HSE06 gives K2ZnS2 (space group Ibam) a calculated band gap of 3.82 eV. Measurements on it find an optical gap of 3.9 eV (powder, diffuse reflectance).
r2SCAN+rVV10 gives HfRe2N6 (space group C2/m) a volume of 14.0 Å³ per atom.
r²SCAN gives Al24SnGe4TcO48 (space group C2/m, No. 12) (remark: the magnetic order is undecided) a magnetic moment of 0.04 μB per atom.
r2SCAN+rVV10 gives Rb4Ta5W10N20 (space group Pmm2, No. 25) a volume of 11.9 Å³ per atom.
r2SCAN+rVV10 predicts that GdCuMg2(BF4)8 (space group P-1) has a density of 3.29 g/cm³, an energy above competing phases of 43 meV/atom and a cohesive energy of 5.27 eV/atom.
rev-vdW-DF2 predicts that BaPb2As2 (space group R-3m, No. 166) has a volume of 32.1 Å³ per atom.
r2SCAN+rVV10 predicts that YTeCl (space group Pnma, No. 62) has a formation energy of -2.02 eV per atom.
r²SCAN gives KNb4O4N (space group P4/mmm, No. 123) a density of 6.00 g/cm³, an energy above competing phases of 190 meV/atom, a cohesive energy of 6.24 eV/atom and a states at Fermi level of 0.43 per eV per atom.
HSE06 gives leiteite (ZnAs2O4) a calculated band gap of 4.83 eV.
HSE06 predicts that Pd2S3 (space group Pmmn, No. 59) has a calculated least direct gap of 1.22 eV.
RPBE gives the (110) face of Co2GaGe (space group Fm-3m, No. 225) an adsorption energy of H by RPBE of -0.06 eV.
r²SCAN gives the (20-1) face of Ca5Y2O8 (space group C2/m, No. 12) a surface energy of 0.80 J/m².